Calculated properties

Formula; Space group; Method; Volume [Å³/atom]; experiment
tetragonal cerium dicarbide; -; PET-OMat (a learned potential that was trained on PBE), at its own relaxed structure and not DFT's; 14.9; volume 16.21 Å³/atom (diffraction)
tetragonal yttrium vanadate; #141; DFT-r2SCAN; 13.3; volume 13.28 Å³/atom (diffraction)
double perovskite Ba2MgWO6; Fm-3m; DFT-HSE06; 13.3; volume 13.32 Å³/atom (diffraction)
monoclinic manganese tetraboride; #14; BLYP; 7.5; MnB4 (C2/m): volume 7.33 Å³/atom (diffraction)
cubic Laves phase NdIr2; -; vdW-DF-cx; 18.4; volume 18.33 Å³/atom (diffraction)
triclinic zinc molybdenum oxide; #2; r2SCAN+D4; 14.2; volume 14.27 Å³/atom (diffraction)
vacancy-ordered double perovskite cesium hexaiodostannate(IV); -; vdW-DF3-opt2; 42.9; volume 43.67 Å³/atom (293 K, diffraction)
orthorhombic Li2Mo2O5(SeO3)2; #31; DFT (LDA); 12.2; -
rock salt barium monotelluride; #225; r2SCAN0; 43.8; volume 42.62 Å³/atom (diffraction)
orthorhombic Ba4Ru3O10; #64; AM05; 14.4; -
tetragonal dicopper antimonide; #129; DFT-r2SCAN; 16.2; volume 16.28 Å³/atom (diffraction)
hcp elemental magnesium; #194; SCAN; 22.5; volume 23.79 Å³/atom (diffraction)
tetragonal LiBa4Ga5Se12; #114; PBE0; 28.1; volume 27.35 Å³/atom (93 K, diffraction)
cubic GaMo4S8; #216; HSEsol; 17.3; volume 17.77 Å³/atom (diffraction)
MoPt2-type VPt2; -; DFT-PBEsol; 14.2; volume 14.39 Å³/atom (diffraction)
Th3P4-type La3Te4; -; HSE06+D3; 30.1; volume 31.79 Å³/atom (diffraction)